{"formula": "Al3P2As", "sg": "No. 21", "xc": "MACE-MPA-0 (machine-learned potential)", "shear modulus (VRH average) [GPa]": 42.32, "isotropic Young's modulus in the Voigt–Reuss–Hill (VRH) scheme [GPa]": 110.3}
{"formula": "Ta3Nb3AsP5", "sg": "No. 8", "xc": "PET-OMat-S (machine-learned potential)", "shear modulus (VRH average) [GPa]": 107.6, "isotropic Young's modulus in the Voigt–Reuss–Hill (VRH) scheme [GPa]": 271.9, "highest Gamma-point phonon wavenumber of the calculated cell [1/cm]": 400.4, "mixing energy relative to TaNbP2 and TaNbAs2 in the Cm structure [meV per atom]": 6.211, "Hill-averaged Poisson ratio": 0.263, "aggregate compressional wave velocity VP [km/s]": 6.127}
{"formula": "TlBiF4", "sg": "No. 113", "xc": "SevenNet-0 (machine-learned potential)", "shear modulus (VRH average) [GPa]": 7.98, "isotropic Young's modulus in the Voigt–Reuss–Hill (VRH) scheme [GPa]": 22.08, "C11 [GPa]": 36.85, "C12 [GPa]": 26.75, "C13 [GPa]": 27.51, "C33 [GPa]": 53.31}
{"formula": "Mg4Zn3CdTe8", "sg": "No. 160", "xc": "PET-OMat-S (machine-learned potential)", "shear modulus (VRH average) [GPa]": 14.48, "isotropic Young's modulus in the Voigt–Reuss–Hill (VRH) scheme [GPa]": 38.29, "C11 [GPa]": 58.68, "C12 [GPa]": 26.24, "C13 [GPa]": 22.25, "C33 [GPa]": 64.10}
{"formula": "cubic SrTiO3", "sg": "Pm-3m", "xc": "DFT (PBE)", "shear modulus (VRH average) [GPa]": 110.0, "isotropic Young's modulus in the Voigt–Reuss–Hill (VRH) scheme [GPa]": 271.2, "C11 [GPa]": 311.7, "C12 [GPa]": 97.73, "C44 [GPa]": 112.0, "experiment": "shear modulus 112.8 GPa (pulse-echo ultrasonics at ambient conditions), Young's modulus 285 GPa, C11 316 GPa (cubic perovskite), C12 104 GPa (cubic perovskite, resonant ultrasound spectroscopy), C44 122 GPa (cubic perovskite)"}
{"formula": "Fe2CoNi", "sg": "No. 47", "xc": "MACE-MPA-0 (machine-learned potential)", "shear modulus (VRH average) [GPa]": 50.43, "isotropic Young's modulus in the Voigt–Reuss–Hill (VRH) scheme [GPa]": 135.8}
{"formula": "Mo4S7Se", "sg": "P3m1", "xc": "PBE+D3(BJ)", "shear modulus (VRH average) [GPa]": 45.09, "isotropic Young's modulus in the Voigt–Reuss–Hill (VRH) scheme [GPa]": 108.6, "C11 [GPa]": 225.8, "C12 [GPa]": 52.98}
{"formula": "Al2SnO5", "sg": "No. 63", "xc": "rigid-ion Morse (force field)", "shear modulus (VRH average) [GPa]": 84.69, "isotropic Young's modulus in the Voigt–Reuss–Hill (VRH) scheme [GPa]": 221.2, "highest Gamma-point phonon wavenumber of the calculated cell [1/cm]": 930.0, "Hill-averaged Poisson ratio": 0.306, "aggregate compressional wave velocity VP [km/s]": 7.895, "vt (polycrystal) [km/s]": 4.174}
{"formula": "La4O2Se3S", "sg": "No. 26", "xc": "SevenNet-l3i5 (machine-learned potential)", "shear modulus (VRH average) [GPa]": 18.21, "isotropic Young's modulus in the Voigt–Reuss–Hill (VRH) scheme [GPa]": 49.21, "highest Gamma-point phonon wavenumber of the calculated cell [1/cm]": 405.5, "mixing energy relative to La2OS2 and La2OSe2 in the Pnma structure [meV per atom]": 3.437, "Hill-averaged Poisson ratio": 0.351, "aggregate compressional wave velocity VP [km/s]": 3.763}
{"formula": "InGa7Al2As10", "sg": "No. 6", "xc": "PET-OMat-S (machine-learned potential)", "shear modulus (VRH average) [GPa]": 36.26, "isotropic Young's modulus in the Voigt–Reuss–Hill (VRH) scheme [GPa]": 90.37, "highest Gamma-point phonon wavenumber of the calculated cell [1/cm]": 355.8, "mixing energy relative to In4AlAs5 and Ga4AlAs5 in the Cm structure [meV per atom]": 6.477}
{"formula": "BaLi2GeSe4", "sg": "No. 121", "xc": "r²SCAN+D3(BJ)-ATM", "shear modulus (VRH average) [GPa]": 20.07, "isotropic Young's modulus in the Voigt–Reuss–Hill (VRH) scheme [GPa]": 51.14, "highest Gamma-point phonon wavenumber of the calculated cell [1/cm]": 314.7, "Hill-averaged Poisson ratio": 0.274, "aggregate compressional wave velocity VP [km/s]": 3.822, "vt (polycrystal) [km/s]": 2.133}
{"formula": "ScMo2Ga4", "sg": "No. 139", "xc": "MACE-MPA-0 (machine-learned potential)", "shear modulus (VRH average) [GPa]": 59.13, "isotropic Young's modulus in the Voigt–Reuss–Hill (VRH) scheme [GPa]": 155.7, "C11 [GPa]": 197.5, "C12 [GPa]": 121.3, "C13 [GPa]": 87.90, "C33 [GPa]": 287.5}
{"formula": "In2GaAsSb2", "sg": "No. 44", "xc": "PET-MAD-S 1.6 (machine-learned potential)", "shear modulus (VRH average) [GPa]": 23.32, "isotropic Young's modulus in the Voigt–Reuss–Hill (VRH) scheme [GPa]": 61.46, "Hill-averaged Poisson ratio": 0.318, "aggregate compressional wave velocity VP [km/s]": 3.560, "vt (polycrystal) [km/s]": 1.839, "elastic Debye temperature θD [K]": 210.2}
{"formula": "In4AsP2N", "sg": "P-42m", "xc": "GFN1-xTB (tight binding)", "shear modulus (VRH average) [GPa]": 19.67, "isotropic Young's modulus in the Voigt–Reuss–Hill (VRH) scheme [GPa]": 53.51, "highest Gamma-point phonon wavenumber of the calculated cell [1/cm]": 377.4, "mixing energy relative to In4AsP3 and In4AsN3 in the P-43m structure [meV per atom]": 5.193, "Hill-averaged Poisson ratio": 0.360, "empirically predicted hardness HV [GPa]": 2.970}
{"formula": "In3Al2GaAs3Sb3", "sg": "Cm", "xc": "PET-MAD-S 1.6 (machine-learned potential)", "shear modulus (VRH average) [GPa]": 25.94, "isotropic Young's modulus in the Voigt–Reuss–Hill (VRH) scheme [GPa]": 66.64, "Hill-averaged Poisson ratio": 0.284, "empirically predicted hardness HV [GPa]": 3.917}
{"formula": "Sc2AsPO8", "sg": "I-4m2", "xc": "SevenNet-l3i5+D3(BJ) (machine-learned potential)", "shear modulus (VRH average) [GPa]": 72.82, "isotropic Young's modulus in the Voigt–Reuss–Hill (VRH) scheme [GPa]": 189.5, "highest Gamma-point phonon wavenumber of the calculated cell [1/cm]": 1019, "mixing energy relative to ScPO4 and ScAsO4 in the I41/amd structure [meV per atom]": 4.815, "Hill-averaged Poisson ratio": 0.301, "aggregate compressional wave velocity VP [km/s]": 7.998}
{"formula": "AlIn2GaTeSe3", "sg": "No. 8", "xc": "PET-OMAD-S+D3(BJ) (machine-learned potential)", "shear modulus (VRH average) [GPa]": 18.43, "isotropic Young's modulus in the Voigt–Reuss–Hill (VRH) scheme [GPa]": 46.94, "highest Gamma-point phonon wavenumber of the calculated cell [1/cm]": 358.7, "mixing energy relative to In3GaTeSe3 and Al3GaTeSe3 in the Cm structure [meV per atom]": 10.47}
{"formula": "InGaSe2", "sg": "No. 164", "xc": "MACE-MPA-0+D3(BJ) (machine-learned potential)", "shear modulus (VRH average) [GPa]": 18.38, "isotropic Young's modulus in the Voigt–Reuss–Hill (VRH) scheme [GPa]": 46.69, "C11 [GPa]": 77.08, "C12 [GPa]": 27.33, "C13 [GPa]": 12.61, "C33 [GPa]": 54.12}
{"formula": "TlGaSSe", "sg": "No. 156", "xc": "PBE+D3(BJ)", "shear modulus (VRH average) [GPa]": 16.36, "isotropic Young's modulus in the Voigt–Reuss–Hill (VRH) scheme [GPa]": 41.41, "C11 [GPa]": 69.45, "C12 [GPa]": 22.34, "C13 [GPa]": 15.03, "C33 [GPa]": 36.74}
{"formula": "Ta3NbN4O4", "sg": "Cm", "xc": "SevenNet-0 (machine-learned potential)", "shear modulus (VRH average) [GPa]": 53.01, "isotropic Young's modulus in the Voigt–Reuss–Hill (VRH) scheme [GPa]": 146.1, "Hill-averaged Poisson ratio": 0.378}
{"formula": "CsTlIBr2", "sg": "P4/mmm", "xc": "MACE-MPA-0 (machine-learned potential)", "shear modulus (VRH average) [GPa]": 5.48, "isotropic Young's modulus in the Voigt–Reuss–Hill (VRH) scheme [GPa]": 14.79, "highest Gamma-point phonon wavenumber of the calculated cell [1/cm]": 105.0, "Hill-averaged Poisson ratio": 0.349, "aggregate compressional wave velocity VP [km/s]": 2.244, "vt (polycrystal) [km/s]": 1.081}
{"formula": "Na3YIn2S6", "sg": "No. 12", "xc": "DFT (PBEsol)", "shear modulus (VRH average) [GPa]": 29.36, "isotropic Young's modulus in the Voigt–Reuss–Hill (VRH) scheme [GPa]": 73.63, "highest Gamma-point phonon wavenumber of the calculated cell [1/cm]": 284.8, "mixing energy relative to NaInS2 and NaYS2 in the R-3m structure [meV per atom]": 23.64, "Hill-averaged Poisson ratio": 0.254, "aggregate compressional wave velocity VP [km/s]": 4.855}
{"formula": "In3Al2NAs4", "sg": "No. 160", "xc": "PET-OMAD-S (machine-learned potential)", "shear modulus (VRH average) [GPa]": 29.31, "isotropic Young's modulus in the Voigt–Reuss–Hill (VRH) scheme [GPa]": 76.66, "Hill-averaged Poisson ratio": 0.308, "empirically predicted hardness HV [GPa]": 4.426, "aggregate compressional wave velocity VP [km/s]": 4.565, "vt (polycrystal) [km/s]": 2.406}
{"formula": "TaNb3", "sg": "No. 225", "xc": "PET-OMAD-S (machine-learned potential)", "shear modulus (VRH average) [GPa]": 20.84, "isotropic Young's modulus in the Voigt–Reuss–Hill (VRH) scheme [GPa]": 59.81, "highest Gamma-point phonon wavenumber of the calculated cell [1/cm]": 206.1, "ΔE_mix vs. Im-3m Nb and Im-3m Ta [meV per atom]": 4.155}
{"formula": "Ti2GeO6", "sg": "No. 5", "xc": "rigid-ion Morse (force field)", "shear modulus (VRH average) [GPa]": 18.74, "isotropic Young's modulus in the Voigt–Reuss–Hill (VRH) scheme [GPa]": 50.45, "highest Gamma-point phonon wavenumber of the calculated cell [1/cm]": 1006, "mixing energy relative to GeO2 and TiO2 in the P3221 structure [meV per atom]": 1.013, "Hill-averaged Poisson ratio": 0.346, "aggregate compressional wave velocity VP [km/s]": 5.492}
{"formula": "Nb4Zn2AgAl6Si3", "sg": "No. 25", "xc": "PET-OMat-S (machine-learned potential)", "shear modulus (VRH average) [GPa]": 78.22, "isotropic Young's modulus in the Voigt–Reuss–Hill (VRH) scheme [GPa]": 195.0, "highest Gamma-point phonon wavenumber of the calculated cell [1/cm]": 396.9}
{"formula": "Fe2TeSe3", "sg": "No. 6", "xc": "PET-OMat-S (machine-learned potential)", "shear modulus (VRH average) [GPa]": 80.80, "isotropic Young's modulus in the Voigt–Reuss–Hill (VRH) scheme [GPa]": 200.4, "highest Gamma-point phonon wavenumber of the calculated cell [1/cm]": 295.1, "mixing energy relative to FeTe2 and FeSe2 in the Pnnm structure [meV per atom]": 25.69, "Hill-averaged Poisson ratio": 0.240, "aggregate compressional wave velocity VP [km/s]": 5.641}
{"formula": "In3GaSb4", "sg": "No. 215", "xc": "MACE-MPA-0+D3(BJ) (machine-learned potential)", "shear modulus (VRH average) [GPa]": 18.77, "isotropic Young's modulus in the Voigt–Reuss–Hill (VRH) scheme [GPa]": 49.73, "highest Gamma-point phonon wavenumber of the calculated cell [1/cm]": 197.8, "mixing energy relative to InSb and GaSb in the F-43m structure [meV per atom]": 2.103, "Hill-averaged Poisson ratio": 0.325, "empirically predicted hardness HV [GPa]": 2.835}
{"formula": "SnGeSi2O8", "sg": "P1", "xc": "DFT (PBEsol)", "shear modulus (VRH average) [GPa]": 21.28, "isotropic Young's modulus in the Voigt–Reuss–Hill (VRH) scheme [GPa]": 40.65, "highest Gamma-point phonon wavenumber of the calculated cell [1/cm]": 1127, "Hill-averaged Poisson ratio": -0.045, "aggregate compressional wave velocity VP [km/s]": 3.483, "vt (polycrystal) [km/s]": 2.515}
{"formula": "Cd4HfSnO8", "sg": "No. 10", "xc": "MACE-MPA-0 (machine-learned potential)", "shear modulus (VRH average) [GPa]": 43.48, "isotropic Young's modulus in the Voigt–Reuss–Hill (VRH) scheme [GPa]": 117.5, "highest Gamma-point phonon wavenumber of the calculated cell [1/cm]": 617.7, "mixing energy relative to Cd2SnO4 and Cd2HfO4 in the Pbam structure [meV per atom]": 6.956}
{"formula": "CuAu-ordered Ga2AsP", "sg": "No. 115", "xc": "GFN1-xTB (tight binding)", "shear modulus (VRH average) [GPa]": 32.31, "isotropic Young's modulus in the Voigt–Reuss–Hill (VRH) scheme [GPa]": 82.83, "mixing energy relative to GaP and GaAs in the F-43m structure [meV per atom]": -20.54, "Hill-averaged Poisson ratio": 0.282, "aggregate compressional wave velocity VP [km/s]": 4.920, "vt (polycrystal) [km/s]": 2.711}
{"formula": "LaYSi", "sg": "No. 139", "xc": "PET-MAD-S 1.6 (machine-learned potential)", "shear modulus (VRH average) [GPa]": 27.68, "isotropic Young's modulus in the Voigt–Reuss–Hill (VRH) scheme [GPa]": 73.21, "C11 [GPa]": 103.9, "C12 [GPa]": 54.26, "C13 [GPa]": 45.84, "C33 [GPa]": 118.6}